Calculated properties

Formula; Symmetry; Theory; Shear modulus [GPa]; Young's modulus [GPa]; Poisson ratio; Density [g/cm³]; Hydrostatic bulk modulus [GPa]; Universal anisotropy index; experiment
intermetallic ZrRh2Pd; P4/mmm; DFT-r2SCAN; 103; 266; 0.29; 10.9; 215; 0.41; -
yttrium rhodium germanide (Y5Rh4Ge10); P4/mbm; DFT-r2SCAN; 56.1; 145; 0.29; 7.26; 116; 0.17; -
Sc2Mg2AgAu2Zn; P-4m2; DFT-r2SCAN; 36.8; 97.5; 0.32; 8.04; 92.0; 1.6; -
intermetallic ZrVRu; Imma; DFT-r2SCAN; 62.5; 169; 0.36; 8.25; 195; 0.48; -
GdC6N9; Cmcm; DFT-r2SCAN; 15.3; 39.3; 0.29; 2.59; 19.9; 3.7; -
hafnium gold carbide (Hf3AuC); Cmcm; DFT-r2SCAN; 89.5; 228; 0.27; 14.2; 168; 0.13; -
zirconium zinc nitride (Zr6ZnN); P-1; DFT-r2SCAN; 49.3; 128; 0.30; 6.59; 106; 0.95; -
Ba2Ir2Si2B; C2/m; DFT-r2SCAN; 35.8; 91.1; 0.27; 7.55; 64.0; 0.70; -
intermetallic TaPt2Cu; I4/mmm; DFT-r2SCAN; 94.3; 252; 0.34; 17.8; 259; 1.3; -
erbium osmium silicide (ErOs2Si2); I4/mmm; DFT-r2SCAN; 90.0; 232; 0.29; 12.2; 184; 0.16; -
Y8C3OSe3; R-3m; DFT-r2SCAN; 65.3; 160; 0.23; 5.38; 97.8; 0.34; -
C10H12BrNO3; P2_1; r2SCAN+rVV10; 6.2; 16.1; 0.30; 1.77; 11.6; 1.9; -
Ni2Pt3; P-1; DFT-r2SCAN; 81.2; 218; 0.34; 17; 226; 0.48; -
ZnIn2SnP4; I-42m; DFT-r2SCAN; 38.2; 97.1; 0.27; 4.62; 70.6; 0.60; -
cubic boron phosphide; -; DFT-r2SCAN; 174; 388; 0.12; 2.97; 169; 0.12; shear modulus 136 GPa, Young's modulus 324 GPa, Poisson's ratio 0.19, density 2.97 g/cm³ (sphalerite, theoretical (X-ray) density), bulk modulus 173 GPa (zinc blende, elastic measurements)
intermetallic Nb2Mn3Rh; P6_3/mmc; DFT-r2SCAN; 94.9; 235; 0.24; 8.43; 150; 0.04; -